Simulation summary

1. (100) Sr$_3$AsSb surface (Pmmn, No. 59), 7.1 Å slab: HSEsol electron affinity 3.6 eV
2. (001) Sn$_3$AsTe$_2$ surface (C2/m, No. 12), 6.6 Å slab: HISS+SOC (remark: doubtful: it includes the strain energy of another functional's geometry) surface energy 0.3 J/m2
3. (001) LaPdIn$_2$ surface (Cmcm, No. 63), 18.7 Å slab: r2SCAN+D3(BJ)+SOC work function 3.9 eV
4. SmScO$_3$ (Pnma, No. 62): MGGAC net magnetic moment 1.0 μB/atom
5. Fe$_2$Pd$_2$NiPt$_5$ (P1, No. 1): r2SCAN mean distance from Pt to its 12 nearest neighbours 2.735 Å
6. ScZr$_4$In (Cmmm, No. 65): r2SCAN density of states within about 0.2 eV of the Fermi level 1.040 states/eV per atom
7. In$_4$AlP$_2$Sb$_3$ (Cm, No. 8): HSE06 lattice constant a 22.83 Å, lattice constant b 4.365 Å, lattice constant c 6.193 Å, density 5.104 g/cm³, mean distance to the nearest neighbour 2.594 Å, β of the conventional cell 105.7 °
8. Ba$_2$CaS$_3$ (P$\bar{3}$m1, No. 164): B3LYP theoretical widest gap near the Fermi level 3.508 eV, theoretical gap between filled and empty levels 3.508 eV
9. Fe5Ni7 (C2/m), (100) surface, 5.3 Å film: HSE06 (remark: doubtful: the cells may be in different spin or electronic states, so their differences needn't come from the stated change) density of states within about 0.2 eV of the Fermi level 0.276 states/eV per atom, spin polarisation near the Fermi level -15.94 %, largest spin moment on one atom 3.389 μB
10. Mg3ZnAl (C2/m), (110) surface, 8.4 Å film: PBEsol surface energy 0.8 J/m2
11. (100) SrMg$_2$AuGa surface (I4mm, No. 107), 4.4 Å slab: HSEsol density of states within about 0.2 eV of the Fermi level 0.549 states/eV per atom
12. BeSe (P$\bar{3}$m1, No. 164): rev-vdW-DF2 bulk modulus 36 GPa; vs measured: BeSe (zinc blende (B3), F-43m): bulk modulus = 92.2 GPa (powder, 300 K)